Simulation summary

We ran DFT (PBEsol) on B-type Sc2O3 (C2/m) and found that its volume per atom is 10.9 Å3/atom. In the lab, Sc2O3 (Ia-3) shows a volume of 11.89 Å³/atom (296 K, diffraction).

We ran rev-vdW-DF2 on CdGeSb2Te5 (P3m1) (+1% (0001) biaxial strain) and found that its volume per atom is 30.6 Å3/atom.

When ZrCr4Si2 (P42/mnm) is calculated with DFT (PBE), the volume per atom is 13.6 Å3/atom.

When wurtzite AlP (P6_3mc) (+2% uniaxial strain parallel to [11-20]) is calculated with DFT (PBE), the volume per atom is 21.1 Å3/atom.